Calculated properties

With r²SCAN, we obtain for Sr5MgP2F in I4/mcm an average volume per atom of 30.6 A^3/atom. Calculations on AlSi3C3N in Pmn2_1 with r²SCAN yield an average volume per atom of 10.4 A^3/atom. Calculations on Tl2TiO3 in P2_1 with r²SCAN yield an average volume per atom of 18.8 A^3/atom. Calculations on rhodium metal in Cm with r²SCAN yield an average volume per atom of 14.3 A^3/atom. In experiments on Rh (Fm-3m), the volume is 13.75 Å³/atom (diffraction). With r²SCAN, we obtain for YZr5GeN2Te in Pmmn an average volume per atom of 18.2 A^3/atom. With r²SCAN, we obtain for AuGa in P6_3/mmc (no spin) an average volume per atom of 18.9 A^3/atom. Measurements on AuGa (Pnma) find a volume of 17.14 Å³/atom (diffraction). With r²SCAN, we obtain for sodium aluminate in Cm an average volume per atom of 12.3 A^3/atom. With r2SCAN+D4, we obtain for Al5Ta24Se49 in Cm an average volume per atom of 21.6 A^3/atom. Calculations on Ti8Al2Sn3N4 in Pm with r²SCAN yield an average volume per atom of 14.3 A^3/atom. Calculations on Dy15SbO24 in R3 with r²SCAN yield an average volume per atom of 14.9 A^3/atom. Calculations on TlIr2O4 in Pmmn (no spin) with r²SCAN yield an average volume per atom of 15.6 A^3/atom. Calculations on CeAl31N32 in P-43m with r²SCAN yield an average volume per atom of 10.7 A^3/atom. Calculations on InSi32Sb8 in R-3m with r²SCAN yield an average volume per atom of 24.5 A^3/atom. With r²SCAN, we obtain for In2SiO5 in P-1 an average volume per atom of 12.3 A^3/atom. Calculations on ZrZn5 in F-43m with r²SCAN yield an average volume per atom of 15.7 A^3/atom. With r2SCAN+rVV10, we obtain for NaLi2Ti8Ga7Al2 in P4/nmm an average volume per atom of 16.9 A^3/atom. With r²SCAN, we obtain for Hf4AsN4Te in P-3m1 an average volume per atom of 15.7 A^3/atom. Calculations on Au2Ta4N3 in P6_3/mmc with GGA-PBEsol yield an average volume per atom of 12.9 A^3/atom. With r2SCAN+D4, we obtain for AlTa52Se27 in I4 an average volume per atom of 24.5 A^3/atom. Calculations on Cu2SiF6 in Pa-3 with r2SCAN+U yield an average volume per atom of 13.2 A^3/atom. Calculations on SrB2O2S2 in C2/c with r²SCAN yield an average volume per atom of 19.0 A^3/atom. With r²SCAN, we obtain for Au2Hf3Zr4N6 in R-3m an average volume per atom of 13.4 A^3/atom. Calculations on Fe3Ni20B6 in Fm-3m with r²SCAN yield an average volume per atom of 9.6 A^3/atom. With r²SCAN, we obtain for barium bismuthate in Pm an average volume per atom of 16.6 A^3/atom. In the lab, BaBiO3 (C2/m) shows a volume of 16.42 Å³/atom (diffraction). Calculations on TiV7O16 in Pm with r²SCAN yield an average volume per atom of 11.4 A^3/atom. With r²SCAN, we obtain for MoRe2PtC2 in P-6m2 an average volume per atom of 11.8 A^3/atom. Calculations on La3Co4Si2B2Br in P4/mmm with r²SCAN yield an average volume per atom of 17.2 A^3/atom. Calculations on La8Rh7 in P-3m1 with r²SCAN yield an average volume per atom of 26.4 A^3/atom. Calculations on CsMg4Sb2O6F7 in P312 with r²SCAN yield an average volume per atom of 13.7 A^3/atom. With r2SCAN+rVV10, we obtain for AuCrS2 in R-3m an average volume per atom of 18.9 A^3/atom. As measured, AuCrS2 (R3m) has a volume of 18.78 Å³/atom (diffraction). Calculations on CsBa2Ta2O6(BO3) in Pmc2_1 with r²SCAN yield an average volume per atom of 15.9 A^3/atom. Calculations on Ba4Sr4Zn4TaW3O24 in P-43m with r²SCAN yield an average volume per atom of 13.0 A^3/atom.